Computed values

formula	symmetry	system	experiment	method	remark	result
NiLa4LiO8	Cmmm	-	-	r²SCAN	-	calculated band gap Eg 1.89 eV
In4K	I4/mmm	-	-	r²SCAN+rVV10	-	particle elongation (Gibbs–Wulff construction) 1.2; Wulff shape flatness 1; area-weighted mean surface energy from the Wulff construction 0.62 J/m2; 5 nm particle formation energy -0.097 eV atom⁻¹; Wulff shape sphericity Ψ 0.95; contribution of {001} to the surface area of the equilibrium crystal shape (ECS) 1.2 %
BaGdAgTe3	Cmcm	-	-	r²SCAN+rVV10	-	B0 40 GPa
ZnSr2AsN	P21/m	substitutional carbon on the nitrogen site	-	the study of a defect (r²SCAN+rVV10, along one configuration coordinate)	-	defect Huang-Rhys factor S 10.9; width of the acceptor-related luminescence band at room temperature 0.335 eV
Ga2Zn2O5	P63/mmc	(10-10) surface plane	-	r²SCAN	-	surface energy σ 0.98 J/m2
InRu5Hf4	P4/mmm	-	-	r²SCAN	-	B0 204 GPa
CoNi9Li6O20	C2/m	-	-	r²SCAN	-	largest atomic magnetic moment 1.24 μ_B; saturation magnetization 0.18 T; Fermi-level spin polarization magnitude 100 %
HgCuBa2O4	P4/mmm	(110) surface plane	-	r²SCAN	may be polar	surface energy σ 1.11 J/m2
MoZrSi	Pnma	(101) surface plane	-	RPBE	-	DFT-RPBE adsorption energy Ead of molecularly adsorbed N2 -1.62 eV
TaW7	Im-3m	-	-	r²SCAN	-	atomic volume 16.1 A^3/atom
VAs	Cmcm	-	VAs (Pnma): density 6.28 g/cm³	r²SCAN	-	crystallographic density Dx 6.39 g cm⁻³; formation energy with respect to competing phases -88 meV/atom; cohesion energy 4.43 eV atom⁻¹; total density of states (TDOS) at EF 0.29 per eV per atom
CdZn3O4	I-42m	-	CdZn3O4 (alloy, P63mc): band gap 2.46 eV (film, near-band-edge luminescence)	HSE	-	calculated Eg (direct) 1.89 eV; calculated band gap with SOC 1.88 eV; crystallographic density Dx 6.00 g cm⁻³; formation energy with respect to competing phases 31 meV/atom
Zr32ZnTe31	Cm	-	-	r²SCAN	-	crystallographic density Dx 7.30 g cm⁻³; formation energy with respect to competing phases 50 meV/atom; cohesion energy 4.94 eV atom⁻¹; total density of states (TDOS) at EF 0.41 per eV per atom
Ti3CrLa3O12	Pm	-	-	r²SCAN+U	-	crystallographic density Dx 5.71 g cm⁻³; formation energy with respect to competing phases 38 meV/atom
Al3BC	P63cm	-	-	r²SCAN	-	magnetic moment per atom 0.00 μB/atom
Sc3N2	R-3m	-	-	HSE	-	calculated band gap Eg 0.00 eV